## AlCu [P-6m2]
vdW-DF-cx results
remark: doubtful: it includes the strain energy of another functional's geometry
enthalpy of formation: -0.1 eV per atom
experiment: AlCu (C2/m): formation enthalpy = -9.8 kcal/mol (298 K)

## diamond-cubic Ge, (001) surface, d_slab = 21.3 Å, hydrogen termination
PBEsol results
excess energy per unit surface area vs. the bulk and free H2 molecules: 0.607 J/m²

## In2AlAsSb2 [Imm2], (010) surface, 6.6 Å film
LDA results
surface energy γ: 0.6 J/m²

## In2AlAs3 [I-4m2, #119], (100) surface, 4.2 Å thick
HSE06@PBE results
calculated Eg: 2.1 eV

## MgAl2Si2, (11-20)-oriented film, film thickness ~8 Å, plane indexed on the ordered lattice
PBEsol results
electron work function: 4.3 eV

## KAu4SnGe [Ima2]
r²SCAN results
D(E) averaged from about 0.4 eV below to about 0.4 eV above EF: 0.314 states/eV per atom

## ordered W0.5Mo0.5O3 [P4mm, #99]
PBE results
calculated energy gap between occupied and unoccupied states: 0.187 eV

## ordered Sc0.75In0.25N [R-3m, #166], (11-20) surface, 4.9 Å thick
LDA results
electron work function: 4.1 eV

## TlGaSSe [P3m1, #156], 2D slab, 2 layers thick
LDA results
remark: doubtful
IP: 4.7 eV

## orpiment (As2S3)
rev-vdW-DF2 results
enthalpy of formation: -0.2 eV per atom
experiment: formation enthalpy = -92 kJ/mol, or -0.19 eV per atom (with the value derived for the crystal, at 298 K, by fluorine combustion calorimetry)

## La4MnFeCo2Si4 [I-42m, #121]
WC results
remark: doubtful: it includes the strain energy of another functional's geometry
enthalpy of formation: -0.6 eV per atom

## Mg2SiO4 [Fd-3m]
PBEsol results
cell volume per atom: 9 Å³ per atom
experiment: volume = 9.36 Å³/atom (diffraction)

## YNbO4 [P2/c, #13]
PBEsol results
cell volume per atom: 12 Å³ per atom
experiment: YNbO4 (C2/c): volume = 12.36 Å³/atom (diffraction)

## MnVN2 [R-3m, #166], (11-20) surface, 7.2 Å thick
PBE results
electron work function: 4.1 eV

## Ti2MoCo2Si3 [Cmcm]
PBE results
D(E) averaged from about 0.4 eV below to about 0.4 eV above EF: 0.575 states/eV per atom
excess enthalpy over a mechanical mixture of Cmcm Ti3Co2Si3 and Cmcm Mo3Co2Si3: -55.32 meV atom⁻¹

## Ag2AlInCl8 [P-1, #2]
PBE+D3(BJ) results
cell volume per atom: 24 Å³ per atom